{"formula": "V5O12", "sg": "P1", "case": "Ti substituting for V (site 5 of 5), 20% Ti", "xc": "r²SCAN", "net spin magnetisation per cell [Bohr magnetons]": 0.000, "maximum local spin moment [Bohr magnetons]": 0.000}
{"formula": "ordered Ba0.5Sr0.5Mg2Ti2O7", "sg": "Cm", "xc": "rigid-ion Morse (force field)", "Voigt–Reuss–Hill shear modulus [GPa]": 59.30, "aggregate Young's modulus Y (VRH) [GPa]": 153.8, "Γ-point frequency of the computational cell's topmost phonon branch [cm^-1]": 833.4, "formation energy referenced to the Cm phases of SrMg2Ti2O7 and BaMg2Ti2O7 [meV atom⁻¹]": 1.054, "Poisson's ratio (Hill)": 0.297, "longitudinal wave speed c_L in a polycrystal [km/s]": 6.894}
{"formula": "Rh5Co7", "sg": "P3m1", "case": "iridium at the cobalt position (Ir_{Co}) (site 1 of 7), x_Ir = 14.3%", "xc": "PBEsol+SOC", "density of states within about 0.4 eV of the Fermi energy [states/eV per atom]": 1.250, "net spin magnetisation per cell [Bohr magnetons]": 11.54, "maximum local spin moment [Bohr magnetons]": 1.818, "maximum magnitude of the site-projected orbital moment [Bohr magnetons]": 0.102}
{"formula": "Ir2Co", "sg": "C2/m", "case": "manganese at the cobalt position (Mn_{Co}), x_Mn = 16.7%", "xc": "PBEsol+DMFT", "largest long-lived d-shell local moment in the paramagnetic state [Bohr magnetons]": 1.761, "maximum instantaneous local moment of a d shell [Bohr magnetons]": 2.631}
{"formula": "Gd2O3", "sg": "Ia-3", "case": "Er substituting for Gd (site 2 of 2), 1 in 16", "xc": "r²SCAN", "remark": "doubtful", "computed largest spacing between adjacent energy levels near the Fermi level [eV]": 3.219, "experiment": "undoped Gd2O3 (Ia-3): band gap 5.4 eV (at an unstated temperature)"}
{"formula": "SrYCr2O8", "sg": "I-4m2", "case": "Mn substituting for Cr (site 2 of 2), 1 in 6", "xc": "r²SCAN", "density of states within about 0.4 eV of the Fermi energy [states/eV per atom]": 0.315, "spin polarization near the Fermi level [%]": 87.98, "net spin magnetisation per cell [Bohr magnetons]": 4, "maximum local spin moment [Bohr magnetons]": 1.541}
{"formula": "Ti6Rh7Al16", "sg": "Fm-3m", "case": "germanium at the aluminum position (Ge_{Al}) (9-fold site), substituted fraction x = 1/16", "xc": "MS1", "remark": "doubtful: it includes the strain energy of another functional's geometry", "substitution energy [eV]": -0.15}
{"formula": "Y2Pt4AgAl3", "sg": "P-4m2", "xc": "MACE-MPA-0 (machine-learned potential)", "E_form [eV/atom]": -0.97}
{"formula": "MgLaZn", "sg": "P-62m", "case": "(10-10) surface, 19.1 Å film", "xc": "r²SCAN+SOC", "work function Φ [eV]": 2.73}
{"formula": "Sc4ZrN4", "sg": "I4/m", "xc": "HSE06", "computed energy gap [eV]": 0.00}
{"formula": "AgGaTe2", "sg": "P21/c", "xc": "HSE06", "unit-cell edge length a [Å]": 8.394, "lattice constant b [Å]": 8.428, "c lattice constant [Å]": 7.573, "volumetric mass density [g/cm^3]": 5.889, "mean nearest-neighbor separation [Å]": 2.678, "angle β between the conventional lattice vectors a and c [°]": 114.3, "experiment": "AgGaTe2 (chalcopyrite, I-42d): density 6.08 g/cm³ (298 K)"}
{"formula": "GeSi3C", "sg": "R-3m", "xc": "PBEsol", "E_form [eV/atom]": 0.39}
{"formula": "NiAgCu3", "sg": "R3m", "case": "(11-20)-oriented surface, film 3.9 angstroms in thickness", "xc": "r²SCAN", "specific surface energy [J/m^2]": 1.58}
{"formula": "YNbSn", "sg": "P4/nmm", "case": "(100)-oriented surface, film 6.2 angstroms in thickness", "xc": "HSE06", "work function Φ [eV]": 3.66}
{"formula": "A15 Cr", "case": "(001)-oriented surface, film 10.7 angstroms in thickness", "xc": "r²SCAN", "specific surface energy [J/m^2]": 3.83, "experiment": "Cr (phase not stated): mean surface energy 2.3 J/m² (at melting point)"}
{"formula": "YNiZnSi2", "sg": "I-4m2", "xc": "r²SCAN", "unit-cell edge length a [Å]": 3.946, "c lattice constant [Å]": 10.06, "volumetric mass density [g/cm^3]": 5.710, "mean nearest-neighbor separation [Å]": 2.501, "shortest interatomic distance d_min [Å]": 2.357}